InZn$_2$Pt (#119); PBEsol; mean atomic volume: 15.7 A^3/atom
In$_3$Pd$_3$Pt$_3$Sc$_2$Zr (#44); PET-MAD-S 1.6 (machine-learned potential); mean atomic volume: 17.6 A^3/atom
Nb3In (Pm-3n), at 3 GPa; r²SCAN+SOC; mean atomic volume: 18.4 A^3/atom; vs measured: Nb3In (Pm-3n) at ambient pressure: volume 18.64 Å³/atom (diffraction)
TaTl$_2$AgO$_4$ (#8); HSE06; mean atomic volume: 19.8 A^3/atom
rhombohedral GaLaO$_3$ (#167), (0001) plane strained biaxially by +1.2%; PET-OMat-S (machine-learned potential); mean atomic volume: 12.4 A^3/atom; vs measured: unstrained GaLaO3 (R-3c): volume 11.91 Å³/atom (diffraction)
AlNiZr (#194); r²SCAN; mean atomic volume: 15.8 A^3/atom
Ga$_3$Sc (#225); r²SCAN+SOC; mean atomic volume: 18.2 A^3/atom; vs measured: Ga3Sc (Pm-3m): volume 17.17 Å³/atom (diffraction)
nitratine (NaNO$_3$) (#167); MACE-MPA-0 (machine-learned potential); mean atomic volume: 13.3 A^3/atom; vs measured: volume 12.48 Å³/atom (293 K, diffraction)